Calculated properties

When InN (Fm-3m) is measured, the bulk modulus is 170 GPa. Within DFT-PBEsol, rock-salt indium mononitride (Fm-3m) is found to have a compression modulus of 179 GPa. cubic Au2Ga (Fm-3m) was studied in DFT-PBEsol, where its compression modulus equals 121 GPa. cubic TbPt4Au (F-43m) was studied in PET-OMat-S (machine-learned potential), where its compression modulus equals 173 GPa. cubic PbTi2SnO6 (Fm-3m) was studied in SevenNet-l3i5 (machine-learned potential), where its compression modulus equals 174 GPa. tetragonal NbRu5RhAl5 (I-4m2) was studied in DFT (r2SCAN), where its compression modulus equals 227 GPa. rhombohedral FeCo3Pd3 (R3m) was studied in EAM (force field), where its compression modulus equals 180 GPa. PdLi4 (Immm) was studied in DFT (r2SCAN), where its compression modulus equals 29 GPa. orthorhombic Zr2Ru3PtSi2Ge (Amm2) was studied in PET-OMat-S (machine-learned potential), where its compression modulus equals 194 GPa. Ta5WSi8 (Amm2) was studied in PET-OMAD-S (machine-learned potential), where its compression modulus equals 183 GPa. Within DFT (r2SCAN), rhombohedral Mg3CrO6 (R3) (in the Mg3MoO6 lattice) is found to have a compression modulus of 76 GPa. Within rVV10, C3Br3N3 (C2/c) is found to have a compression modulus of 17 GPa. Within PET-MAD-S 1.6 (machine-learned potential), tetragonal MoRh4 (I4/mmm) is found to have a compression modulus of 234 GPa. Within DFT-PBEsol, tetragonal Pb3Ge2Sn (I-4m2) is found to have a compression modulus of 40 GPa. RbK3I4 (Cmmm) was studied in DFT (r2SCAN), where its compression modulus equals 12 GPa. Within EAM (force field), Mo3Co3Cu (R3m) is found to have a compression modulus of 129 GPa. tetragonal HfHgGa2 (P4/mmm) was studied in DFT-PBEsol, where its compression modulus equals 112 GPa.